DFT results

Ge2SiN4 in Imma, neutral nitrogen vacancy (V_N) (next to 2 Ge and 2 Si), 28-atom cell
functional: PBEsol
mean outward relaxation of the nearest neighbours around the defect: 0.009 Å
maximum host-atom displacement: 0.135 Å

LiCaAlF6 in P312
functional: LDA
calculated lowest direct band-gap energy E_dir: 7.675 eV
observed: LiCaAlF6 (P-31c): optical gap = 11.07 eV (VUV absorption edge at 112 nm)

AlPO4 in P2_1, (001) surface plane, 9.0 Å film
functional: PBE
remark: doubtful
geometric slab thickness excluding atomic radii: 7.289 Å

LuScSi2O7 in C2, chlorine on the oxygen site (Cl_O) (site 3 of 4), 1 in 21
functional: r²SCAN+rVV10
remark: doubtful: it includes the strain energy of another functional's geometry
energy of substitution: 5.06 eV

BaCd2CTe in P3m1, (11-20) surface plane, 4.4 Å film
functional: PBE
ionization energy: 3.40 eV

Sn2GeSiO8 in Pm
functional: HSE06
calculated band gap E_g: 3.38 eV

Fe2PtPd in Pmmm, (110) surface, 6.5 Å film
functional: PBEsol
specific surface energy: 2.04 J m-2

ordered AlP0.5As0.5 in P3m1, cadmium on the aluminum site (Cd_Al) (site 4 of 6), 1 in 24
functional: LDA
remark: doubtful: the moment doesn't fit the electron count, so bands are partly filled on this k-mesh
total magnetization of the cell: 0.526 μB
maximum local spin moment: 0.043 μB

GaAl2B3As6 in Cm
functional: PET-OMat-S (machine-learned potential)
isotropic shear modulus μ (Hill approximation): 60.89 GPa
Hill-averaged Young's modulus: 148.2 GPa
highest Gamma-point phonon wavenumber of the calculated cell: 605.3 cm-1
alloy formation enthalpy from the Cm parent compounds GaAl5As6 and GaB5As6: 96.82 meV/atom

GaSe in P-6m2, ultrathin sheet, 2 layers
functional: PBE+D3(BJ)
electron affinity χ: 3.96 eV
observed: GaSe (phase not stated): electron affinity = 3.35 eV

Li3Ag3Sn2 in Pmmm, Au substituting for Li (next to 6 Ag, 2 Li and 4 Sn), 1 in 12
functional: rSCAN
D(E) averaged from about 0.4 eV below to about 0.4 eV above E_F: 0.282 states/eV per atom

WN2 in P-6m2
functional: PBE
isotropic shear modulus μ (Hill approximation): 233.2 GPa
Hill-averaged Young's modulus: 573.1 GPa
single-crystal elastic constant C11: 587.0 GPa
single-crystal elastic constant C12: 180.2 GPa
single-crystal elastic constant C13: 185.6 GPa
single-crystal elastic constant C33: 970.4 GPa

GaAlPSb in P3m1, (11-20) surface plane, 8.2 Å film
functional: PBEsol
ionization energy: 5.07 eV

CdZnSSe in P3m1, (11-20) surface plane, 8.2 Å film
functional: LDA
electron affinity χ: 4.31 eV

Bi4AsTe4I in C2/m, (010) surface, 6.5 Å film
functional: PBE
ionization energy: 4.85 eV

L21 LuAu2In, silver on the indium site (Ag_In), 1 in 8
functional: PET-OMAD-S (machine-learned potential)
energy of substitution: 0.56 eV